Simulation summary

According to DFT (r2SCAN), rhombohedral RbTi2(PO4)3 [R-3c, #167] has a lattice constant a of 8.335 Å and a lattice constant c of 23.659 Å. As measured, it has a = 8.35, c = 23.43 Å (rhombohedral). At the PBE+D3 level, beryllonite (sodium beryllium phosphate) shows a lattice constant a of 8.138 Å, a lattice constant b of 7.789 Å, a lattice constant c of 16.376 Å and a cell angle β of 119.74 degrees. At the r2SCAN-L level, tetragonal neodymium ditelluride [P4/nmm, #129] shows a volume of 31 Å³ per atom. Experimentally, NdTe2 (P4/nmm) has a volume of 29.30 Å³/atom (diffraction). At the r2SCAN-L level, CrBr3 [R-3] shows a calculated band gap of 2.0 eV. In the lab, CrBr3 (R-3) shows an optical gap of 1.68 eV (4.2 K, optical absorption). According to hybrid DFT (HSE06), orthorhombic rhodium monogermanide [Pnma, #62] has a lattice constant a of 5.665 Å, a lattice constant b of 3.239 Å and a lattice constant c of 6.462 Å. When it is measured, a = 5.704, b = 3.215, c = 6.504 Å (orthorhombic MnP-type, Pnma setting, single crystal X-ray diffraction, on the paper's own axes). At the HSEsol level, hcp holmium (remark: 4f moments left out) shows a magnetic moment of 0.6 μB per atom. Experiment gives it a saturation moment per atom of 10.34 μB (magnetization). According to revPBE, triclinic Pb2V2O5(SeO3)2 [P-1, #2] has a lattice constant a of 7.156 Å, a lattice constant b of 7.435 Å, a lattice constant c of 10.442 Å, a cell angle α of 98.50 degrees, a cell angle β of 93.72 degrees and a cell angle γ of 95.78 degrees. At the r2SCAN+rVV10 level, monoclinic lithium zirconium oxide [C2/c, #15] shows a calculated band gap of 4.4 eV. In the lab, Li2ZrO3 (C2/c) shows a smallest direct gap of 5.5 eV (powder, UV-vis diffuse reflectance). At the B3LYP level, CeAl2 [Fd-3m] shows a lattice constant a of 8.169 Å. In the lab, it shows a = 8.06 Å (C15 (Cu2Mg type), diffraction). According to vdW-DF-cx, rock-salt KBr [Fm-3m] has a formation energy of -1.8 eV per atom. When it is measured, the formation enthalpy is -94.12 kcal/mol, or -2.041 eV/atom (NaCl type, 298 K). According to optB86b-vdW, NaOsO3 [Pnma] has a calculated least direct gap of 0.20 eV. In the lab, it shows a band gap of 0.1 eV (extrapolated to 0 K, by optical conductivity). According to RPBE, cubic caesium tin chloride has a calculated least direct gap of 1.39 eV. As measured, it has a band gap of 2.83 eV (cubic perovskite, powder, 300 K, UV-visible diffuse reflectance). At the RPBE level, wurtz-kesterite Li2ZnSnSe4 shows a lattice constant a of 6.895 Å, a lattice constant b of 7.246 Å, a lattice constant c of 10.999 Å and a cell angle β of 128.75 degrees. In the lab, Li2ZnSnSe4 (Pc) shows a = 6.685, b = 7.03 Å (single crystal, 296 K, single-crystal X-ray diffraction, on the paper's own axes). At the r2SCAN+D4 level, indium monoantimonide shows a longitudinal speed of sound of 3.65 km/s, a transverse speed of sound of 2.00 km/s and a Debye temperature of 202 K. Experimentally, InSb (F-43m) has a longitudinal speed of sound of 3.59 km/s (293 K), a transverse speed of sound of 1.91 km/s (293 K) and a Debye temperature of 200 K (zincblende, 0 K). At the hybrid DFT (HSE06) level, full-Heusler Ni2HfSn [Fm-3m, #225] shows a volume of 15 Å³ per atom. Experimentally, Ni2HfSn (Fm-3m) has a volume of 15.19 Å³/atom (diffraction). According to MS2, B2 ZrRu [Pm-3m] has a magnetic moment of 0.0 μB per atom. At the revPBE level, triclinic Tl4Ta2S11 [P-1, #2] (remark: it relaxed far from the starting structure) shows a volume of 34 Å³ per atom. Measurements on it find a volume of 25.74 Å³/atom (diffraction). At the vdW-DF3-opt2 level, alpha-TiPt shows a magnetic moment of 0.0 μB per atom. At the HSEsol level, hexagonal Mn3Sn [P6_3/mmc, #194] shows an elastic constant C33 of 124 GPa, an elastic constant C44 of 42.3 GPa and an elastic constant C66 of 42.6 GPa. In the lab, it shows a C33 of 165.3 GPa (hexagonal kagome, antiferromagnetic, single crystal, 300 K, resonant ultrasound spectroscopy), a C44 of 52 GPa (hexagonal kagome, antiferromagnetic, single crystal, 300 K, resonant ultrasound spectroscopy) and a C66 of 50.8 GPa (hexagonal kagome, antiferromagnetic, single crystal, 300 K, resonant ultrasound spectroscopy). At the vdW-DF-cx level, beta-LiAl [Fd-3m] shows a volume of 16 Å³ per atom. At the BLYP level, K2Mn(SO4)2·2H2O [P-1] shows a lattice constant a of 6.726 Å, a lattice constant b of 7.696 Å, a lattice constant c of 10.984 Å, a cell angle α of 72.31 degrees, a cell angle β of 73.43 degrees and a cell angle γ of 68.64 degrees. According to r2SCAN+D3, cubic perovskite europium(II) titanate has a bulk modulus of 200 GPa. When EuTiO3 (Pm-3m) is measured, the bulk modulus is 180.9 GPa (cubic perovskite, powder, 300 K, high-pressure x-ray diffraction). According to optB86b-vdW, rock salt lanthanum monoselenide has a formation energy of -2.0 eV per atom. Measurements on it find a formation enthalpy of -398.5 kJ/mol (298.15 K, derived from measured atomisation enthalpy, Knudsen effusion mass spectrometry). According to B3LYP, δ-titanium(II) hydride [Fm-3m, #225] has a volume of 7 Å³ per atom. In the lab, it shows a volume of 7.25 Å³/atom (diffraction).